Calculations on Nb$_{3}$W$_{3}$Mo$_{2}$ in Cmm2, orthorhombic (+2% uniaxial strain along [100]) with SevenNet-l3i5 (machine-learned potential) yield a volume of 16.9 Å³/atom.

With BEEF-vdW, we obtain for HfTiNi$_{2}$Cu$_{2}$In$_{2}$ in P$\bar{4}$m2, tetragonal (P-4m2 order with 67% unlike pairs) a density of states within about 0.4 eV of the Fermi level of 0.828 states/eV per atom.

Calculations on NaCuCdS$_{2}$ in P3m1, trigonal (at 1.5 GPa) with r²SCAN+rVV10 (remark: doubtful) yield a hole mass (harmonic mean over directions) of 0.353 m_e.

With MS-PBEl, we obtain for Mg$_{2}$Pd$_{6}$B in Fm$\bar{3}$m, cubic (-1.5% uniaxial strain along [110]) a volume of 14.4 Å³/atom.

Calculations on AgCuHgGeSe$_{4}$ in Ama2, orthorhombic (-2.4% uniaxial strain along [100]) with r²SCAN yield a longest distance from Hg to its first shell of neighbours of 2.715 Å and a mean transverse strain of 1.139 %.

Calculations on WNi in Pmma, orthorhombic with HSE yield a volume of 13.0 Å³/atom.

With r²SCAN+D3(BJ), we obtain for ZrSnPt$_{3}$Se$_{10}$ in P3m1, trigonal a density of states within about 0.4 eV of the Fermi level of 0.134 states/eV per atom.

With PET-OMat-S (machine-learned potential), we obtain for La2Ni2SnSiN2 in P4mm a bulk modulus of 116 GPa.

With PBEsol+DMFT, we obtain for HfNbIr$_{6}$ in Fm$\bar{3}$m, cubic a largest lasting moment of a d shell in the paramagnet of 0.000 μB, a largest instantaneous moment of a d shell of 1.695 μB and a mass enhancement of the quasiparticles of 1.004.

Calculations on Sc2MnCuPb4 in Amm2 with SevenNet-l3i5 (machine-learned potential) (remark: without LO-TO splitting) yield a top optical phonon of 171 cm-1.

With SCAN+rVV10, we obtain for SrVSbO$_{6}$ in P$\bar{1}$, triclinic (P-1 order with 67% unlike pairs) (remark: doubtful) a hole mass (harmonic mean over directions) of 2.288 m_e.

With r²SCAN, we obtain for WAlO$_{4}$ in Immm, orthorhombic (remark: doubtful: the cells may differ in a second way, such as a distortion that only some of them made, so their differences needn't come from the stated change) a density of states within about 0.4 eV of the Fermi level of 0.321 states/eV per atom.

With HSE, we obtain for Hf$_{4}$Zr$_{2}$GaBi$_{2}$ in Amm2, orthorhombic a volume of 22.2 Å³/atom.

With MGGAC, we obtain for Heusler Co$_{2}$FeGe a net moment of 1.50 μB/atom. In the lab, Co2FeGe (Fm-3m) shows a saturation moment per atom of 1.385 μB (full-Heusler).

Calculations on Hf$_{4}$Pd$_{4}$BiSb$_{3}$ in Fmm2, orthorhombic with HSE06+D3(BJ) yield a volume of 21.2 Å³/atom.

Calculations on CsCl-type CoSi in Pm-3m (-4.5% biaxial strain in the (001) plane) with PBEsol+DMFT yield a largest lasting moment of a d shell in the paramagnet of 0.228 μB, a largest instantaneous moment of a d shell of 1.310 μB and a mass enhancement of the quasiparticles of 1.442.

With GGA-PBEsol, we obtain for AsNi$_{2}$GaO$_{6}$ in R3, rhombohedral (remark: without LO-TO splitting) a top optical phonon of 635 cm-1.

Calculations on Rb$_{2}$SCl$_{4}$Br$_{2}$ in I4/mmm, tetragonal with PET-OMat-S (machine-learned potential) yield a lowest optical phonon at the zone centre (negative if imaginary) of 18.41 cm⁻¹.

Calculations on C$_{11}$H$_{15}$AuCl$_{2}$N$_{2}$O$_{2}$ in P1, triclinic with r²SCAN+D3(BJ)-ATM yield an energy of formation of -0.26 eV/atom.

Calculations on CrCo2Se4 in C2/m with r²SCAN yield a density of 6.539 g/cm³, a mean distance to the nearest neighbour of 2.419 Å, a lattice constant a of 12.61 Å, a lattice constant b of 3.584 Å, a lattice constant c of 6.225 Å and a β of the conventional cell of 118.7 °.

Calculations on SrNi$_{3}$O$_{4}$ in Cmmm, orthorhombic (on the lattice of SrCu3O4) with PBEsol+U yield a density of states within about 0.2 eV of the Fermi level of 0.442 states/eV per atom, a spin polarisation near the Fermi level of -99.97 % and a largest spin moment on one atom of 1.332 μB.

Calculations on Ba2LaTaO6 in P21/c (+6.75% shear strain between [001] and [010]) with sX-LDA yield a calculated band gap of 4.59 eV.

Calculations on Na3NiO2 in P42/mnm (spins alternating (001) planes) with mBEEF yield a net moment of 0.00 μB/atom.

With GGA-PBEsol, we obtain for Sn$_{2}$PbBi$_{2}$ in I4/mmm, tetragonal an energy of formation of 0.07 eV/atom.

Calculations on LaFe$_{2}$Si$_{2}$N in Cmmm, orthorhombic with MACE-MPA-0 (machine-learned potential) (remark: not the ground state; doubtful) yield an energy of formation of -0.53 eV/atom.

Calculations on KScSSe in R3m, rhombohedral with PBEsol+U+SOC yield a hole mass (harmonic mean over directions) of 0.405 m_e.

With optPBE-vdW, we obtain for Hf$_{2}$Nb$_{3}$Te$_{4}$ in Cm, monoclinic (remark: doubtful: it includes the strain energy of another functional's geometry) an energy of formation of -0.46 eV/atom.

Calculations on Pd6Se in R-3m with SCAN (remark: doubtful: it includes the strain energy of another functional's geometry) yield an energy of formation of -0.03 eV/atom.

With ωB97X, we obtain for Li4NpO5 in I4/m a calculated band gap of 9.12 eV.

Calculations on Cd3Zn2Se5 in I-4m2 with GGA-PBEsol yield a calculated band gap of 0.65 eV. In the lab, Cd0.6Zn0.4Se (alloy, hexagonal wurtzite, P63mc) shows a band gap of 2.2 eV (film, 300 K, optical transmission).

With BEEF-vdW, we obtain for CTe2 in Pbcn (remark: doubtful) a hole mass (harmonic mean over directions) of 0.780 m_e.

With optB88-vdW, we obtain for TiWAlC in P$\bar{3}$m1, trigonal (remark: doubtful: it includes the strain energy of another functional's geometry) an energy of formation of -0.43 eV/atom.